{"formula": "Cs₃Nb₂AsSe₁₁", "sg": "Cc, #9", "xc": "B3LYP", "calculated Eg (direct) [eV]": 2.50}
{"formula": "EuIr2Si2", "sg": "I4/mmm", "xc": "r²SCAN+rVV10", "cohesive energy per atom [eV atom⁻¹]": 6.50}
{"formula": "alpha-Cs3Sb2Cl9", "sg": "P321", "measured": "volume = 33.68 Å³/atom (diffraction)", "xc": "r²SCAN-L", "volume per atom [A^3/atom]": 33.3}
{"formula": "rhombohedral germanium telluride", "xc": "r²SCAN+rVV10", "calculated Eg (direct) [eV]": 0.73}
{"formula": "geikielite (magnesium titanate)", "sg": "R3̄, #148", "xc": "r²SCAN+D4", "highest zone-centre mode frequency (LO/TO splitting included) [1/cm]": 820}
{"formula": "α′-gallium(III) sulfide", "sg": "Cc, #9", "measured": "band gap = 2.8 eV", "xc": "optB88-vdW", "calculated energy band gap [eV]": 1.58}
{"formula": "CaZn2N2", "sg": "P-3m1", "measured": "a = 3.464, c = 6.01 Å (powder X-ray diffraction)", "xc": "SCAN", "lattice constant a [Å]": 3.435, "lattice parameter c [Å]": 5.958}
{"formula": "RbInS₂", "sg": "C2/c, #15", "xc": "optB88-vdW", "formation energy [eV atom⁻¹]": -1.06}
{"formula": "NaCl-type thorium monocarbide", "measured": "formation enthalpy = -125.5 kJ/mol (cubic, 298 K)", "xc": "r²SCAN+rVV10, corrected for spin-orbit coupling", "formation energy [eV atom⁻¹]": -0.45}
{"formula": "BaHo2ZnO5", "sg": "Pnma", "measured": "volume = 13.85 Å³/atom (diffraction)", "xc": "revPBE", "volume per atom [A^3/atom]": 14.3}
{"formula": "alpha-silver orthovanadate", "measured": "volume = 14.58 Å³/atom (100 K, diffraction)", "xc": "SCAN", "volume per atom [A^3/atom]": 14.3}
{"formula": "Magnéli phase tetratitanium heptoxide", "xc": "r²SCAN+rVV10", "spin moment of titanium [μ_B]": 0.36}
{"formula": "orthorhombic palladium diselenide", "case": "lattice parameters and atomic positions from r2SCAN+rVV10", "measured": "band gap = 0.4 eV (powder, resistivity)", "xc": "PBEsol-1/2", "calculated energy band gap [eV]": 0.10}
{"formula": "bcc barium", "measured": "C44 = 9.5 GPa (single crystal)", "xc": "HSE06+D3", "elastic stiffness constant C33 [GPa]": 12.3, "elastic stiffness constant C44 [GPa]": 11.1, "elastic stiffness constant C66 [GPa]": 11.1}
{"formula": "RbSc(SeO₃)₂", "sg": "P6₃mc, #186", "measured": "volume = 16.57 Å³/atom (298 K, diffraction)", "xc": "PBE", "volume per atom [A^3/atom]": 17.8}
{"formula": "wolframite-type magnesium molybdate", "measured": "MgMoO4 (C2/m): volume = 13.23 Å³/atom (293 K, diffraction)", "xc": "r²SCAN+rVV10", "volume per atom [A^3/atom]": 10.8}
{"formula": "hexagonal phosphorus pentoxide", "sg": "R3c, #161", "measured": "formation enthalpy = -2984 kJ/mol (hexagonal, single crystal, 298.15 K, relative to white phosphorus)", "xc": "r²SCAN+D3", "formation energy [eV atom⁻¹]": -2.08}
{"formula": "Ba₄Ge₃S₉Cl₂", "sg": "P6₃, #173", "xc": "LDA", "formation energy [eV atom⁻¹]": -1.46}
{"formula": "Rh2FeSn", "sg": "I4/mmm", "xc": "vdW-DF2", "volume per atom [A^3/atom]": 16.6}
{"formula": "chalcopyrite-type zinc silicon phosphide", "xc": "r²SCAN", "elastic stiffness constant C33 [GPa]": 148, "elastic stiffness constant C44 [GPa]": 77.6, "elastic stiffness constant C66 [GPa]": 75.2}
{"formula": "cesium triborate (CsB₃O₅)", "sg": "P2₁2₁2₁, #19", "case": "r2SCAN-optimized structure", "measured": "optical gap = 7.42 eV (absorption edge)", "xc": "evGW0", "calculated energy band gap [eV]": 9.20}
{"formula": "Cs2CdGe3Se8", "sg": "P212121", "measured": "volume = 31.10 Å³/atom (293 K, diffraction)", "xc": "HSEsol", "volume per atom [A^3/atom]": 31.7}
{"formula": "anatase titanium dioxide", "measured": "a = 3.79, c = 9.51 Å (anatase)", "xc": "r²SCAN+D3", "lattice constant a [Å]": 3.773, "lattice parameter c [Å]": 9.531}
{"formula": "fluorite cadmium fluoride", "measured": "a = 5.41 Å (CaF2 type)", "xc": "r²SCAN+rVV10", "lattice constant a [Å]": 5.365}